Calculated properties

We ran MACE-MPA-0 (machine-learned potential) on Pb₂ZrNbO₆ (R3m) (remark: without LO-TO splitting) and found that its maximum zone-center phonon frequency (no LO-TO splitting) is 628 cm^-1. When Ta₂O₅ (ditantalum pentoxide) (I4/mmm) is calculated with LDA (remark: without LO-TO splitting), the maximum zone-center phonon frequency (no LO-TO splitting) is 1063 cm^-1. When ReO3-type tungstia (-2.4% uniaxial strain along [111]) is calculated with MACE-MPA-0 (machine-learned potential) (remark: without LO-TO splitting), the maximum zone-center phonon frequency (no LO-TO splitting) is 598 cm^-1. When Pb₃MgSe₄ (R-3m) is calculated with PET-MAD-S 1.6 (machine-learned potential) (remark: without LO-TO splitting), the maximum zone-center phonon frequency (no LO-TO splitting) is 242 cm^-1. When Si₃Ge₅ (Pmm2) (-1.5% biaxial strain in the (100) plane) is calculated with GFN1-xTB (tight binding) (remark: without LO-TO splitting), the maximum zone-center phonon frequency (no LO-TO splitting) is 425 cm^-1. When CdPbS₂ (P4/mmm) (at 2 GPa) is calculated with GGA-PBE (remark: without LO-TO splitting), the maximum zone-center phonon frequency (no LO-TO splitting) is 189 cm^-1. We ran PET-MAD-S 1.6 (machine-learned potential) on CsAg₂Cl₃ (Cmcm) (remark: without LO-TO splitting) and found that its maximum zone-center phonon frequency (no LO-TO splitting) is 237 cm^-1. We ran LAK on wurtzite InAs (P63mc) (remark: without LO-TO splitting) and found that its maximum zone-center phonon frequency (no LO-TO splitting) is 200 cm^-1. Experimentally, InAs (P63mc) has a highest zone-centre phonon of 217.2 cm⁻¹ (nanostructure, 78 K, Raman scattering). We ran GGA-PBEsol on KLaTi₂O₆ (Amm2) (-0.5% biaxial strain in the (001) plane) (remark: without LO-TO splitting) and found that its maximum zone-center phonon frequency (no LO-TO splitting) is 753 cm^-1. When LaLiTi2O6 (P4/mmm) is calculated with MACE-MPA-0 (machine-learned potential) (remark: without LO-TO splitting), the maximum zone-center phonon frequency (no LO-TO splitting) is 792 cm^-1. We ran r²SCAN on TaNbV₂O₁₀ (Pm) (+2.4% biaxial strain in the (100) plane, other dimensions held) (remark: without LO-TO splitting) and found that its maximum zone-center phonon frequency (no LO-TO splitting) is 957 cm^-1. When In₄PAs₂Sb (R3m) is calculated with PET-OMat-S (machine-learned potential) (remark: without LO-TO splitting), the maximum zone-center phonon frequency (no LO-TO splitting) is 288 cm^-1. We ran SevenNet-l3i5 (machine-learned potential) on TiCrC₂ (R-3m) (remark: without LO-TO splitting) and found that its maximum zone-center phonon frequency (no LO-TO splitting) is 641 cm^-1. When HfSiC₂ (P6₃mc) (+1.6% biaxial strain in the (0001) plane) is calculated with GGA-PBEsol (remark: without LO-TO splitting), the maximum zone-center phonon frequency (no LO-TO splitting) is 831 cm^-1. When W2MoO9 (Cmmm) is calculated with PET-MAD-S 1.6 (machine-learned potential) (remark: without LO-TO splitting), the maximum zone-center phonon frequency (no LO-TO splitting) is 927 cm^-1. When t-hafnium(IV) oxide (at 6 GPa) is calculated with PET-OMat-S+D3(BJ) (machine-learned potential) (remark: without LO-TO splitting), the maximum zone-center phonon frequency (no LO-TO splitting) is 686 cm^-1. As measured, HfO2 (P21/c) at ambient pressure has a highest zone-centre phonon of 773 cm⁻¹ (Raman scattering). We ran GGA-PBE on RbPb₂PBr₂ (P-6m2) (-1% biaxial strain in the (0001) plane) (remark: without LO-TO splitting) and found that its maximum zone-center phonon frequency (no LO-TO splitting) is 208 cm^-1. We ran GGA-PBEsol on NaGaTe₂ (I4/mcm) (remark: without LO-TO splitting) and found that its maximum zone-center phonon frequency (no LO-TO splitting) is 229 cm^-1. When B2 VMn is calculated with SevenNet-l3i5 (machine-learned potential) (remark: without LO-TO splitting), the maximum zone-center phonon frequency (no LO-TO splitting) is 233 cm^-1. When Sc₂AlN₃ (Immm) (+3% biaxial strain in the (001) plane, other dimensions held) is calculated with GGA-PBEsol (remark: without LO-TO splitting), the maximum zone-center phonon frequency (no LO-TO splitting) is 585 cm^-1. When BSb (boron antimonide) (P6₃/mmc) is calculated with rev-vdW-DF2 (remark: without LO-TO splitting), the maximum zone-center phonon frequency (no LO-TO splitting) is 703 cm^-1. When CaPbZrTiO₆ (Pmm2) is calculated with MACE-MPA-0 (machine-learned potential) (remark: doubtful: it relaxed to a cell whose proportions differ from the given one's by over 8%; without LO-TO splitting), the maximum zone-center phonon frequency (no LO-TO splitting) is 745 cm^-1. We ran MACE-MPA-0 (machine-learned potential) on HfCo3C2 (P6/mmm) (remark: without LO-TO splitting) and found that its maximum zone-center phonon frequency (no LO-TO splitting) is 644 cm^-1. We ran GGA-PBEsol on Zn₆SSe₅ (P3m1) (remark: without LO-TO splitting) and found that its maximum zone-center phonon frequency (no LO-TO splitting) is 317 cm^-1.